First-principles data

According to HSE, AgAlSi2As4 (I-4) (temperature: 300, grain: 50) has a c-axis lattice thermal conductivity at 300 K from the Boltzmann transport equation with HSE06 of 10.83 W/m-K and a fraction of bulk lattice thermal conductivity retained at a grain size of 50 nm at 300 K (HSE06) of 31 %.
According to HSE, CuZn2Te2I (P3m1) (temperature: 300) has a c-axis lattice thermal conductivity at 300 K from the Boltzmann transport equation with HSE06 of 2.68 W/m-K.
According to HSE, Mg2AlVO6 (magnesium aluminum vanadium oxide) (R3) (temperature: 300, grain: 20) has a c-axis lattice thermal conductivity at 300 K from the Boltzmann transport equation with HSE06 of 7.76 W/m-K.
According to HSE, LaZnAlP2O (R3m) (temperature: 300) has a c-axis lattice thermal conductivity at 300 K from the Boltzmann transport equation with HSE06 of 7.56 W/m-K.
According to HSE, NaLiBaGaAlO2N2 (P2/m) (temperature: 300) has a c-axis lattice thermal conductivity at 300 K from the Boltzmann transport equation with HSE06 of 3.89 W/m-K.
At the HSE level, Na4Tl4Al6Si6O24BrF (P23) (temperature: 300) shows a c-axis lattice thermal conductivity at 300 K from the Boltzmann transport equation with HSE06 of 1.18 W/m-K.
At the HSE level, MgZn3Ti4O12 (R3) (temperature: 300) shows a c-axis lattice thermal conductivity at 300 K from the Boltzmann transport equation with HSE06 of 4.84 W/m-K.
According to HSE, Sr3WO6 (strontium tungsten oxide) (P21/c) (temperature: 300) has a c-axis lattice thermal conductivity at 300 K from the Boltzmann transport equation with HSE06 of 1.14 W/m-K.
At the HSE level, zinc-blende BeTe (temperature: 300) shows a c-axis lattice thermal conductivity at 300 K from the Boltzmann transport equation with HSE06 of 87.16 W/m-K.
At the HSE level, Be3MoN4 (beryllium molybdenum nitride) (P-43m) (temperature: 300) shows a c-axis lattice thermal conductivity at 300 K from the Boltzmann transport equation with HSE06 of 56.96 W/m-K and an increase in lattice thermal conductivity on isotopic purification at 300 K (HSE06) of 9.0 %.
At the HSE level, Al9Sb5Te6 (Pmm2) (temperature: 300) shows a c-axis lattice thermal conductivity at 300 K from the Boltzmann transport equation with HSE06 of 2.25 W/m-K.
According to HSE, YCuO2 (Pnnm) (temperature: 300) has a c-axis lattice thermal conductivity at 300 K from the Boltzmann transport equation with HSE06 of 6.41 W/m-K.
At the HSE level, thortveitite (Sc2Si2O7) (C2/m) (temperature: 300) shows a c-axis lattice thermal conductivity at 300 K from the Boltzmann transport equation with HSE06 of 11.13 W/m-K. In experiments on it, the thermal conductivity is 9.3 W/(m K) (polycrystal, 295 K, steady-state thermoreflectance).
According to HSE, MoO3 (P63/m) (temperature: 300) has a c-axis lattice thermal conductivity at 300 K from the Boltzmann transport equation with HSE06 of 8.13 W/m-K.
According to HSE, WTe7O24 (R-3) (temperature: 300) has a c-axis lattice thermal conductivity at 300 K from the Boltzmann transport equation with HSE06 of 49.82 W/m-K.
At the HSE level, KNaLiAs (potassium sodium lithium arsenide) (R3m) (temperature: 300) shows a c-axis lattice thermal conductivity at 300 K from the Boltzmann transport equation with HSE06 of 0.75 W/m-K.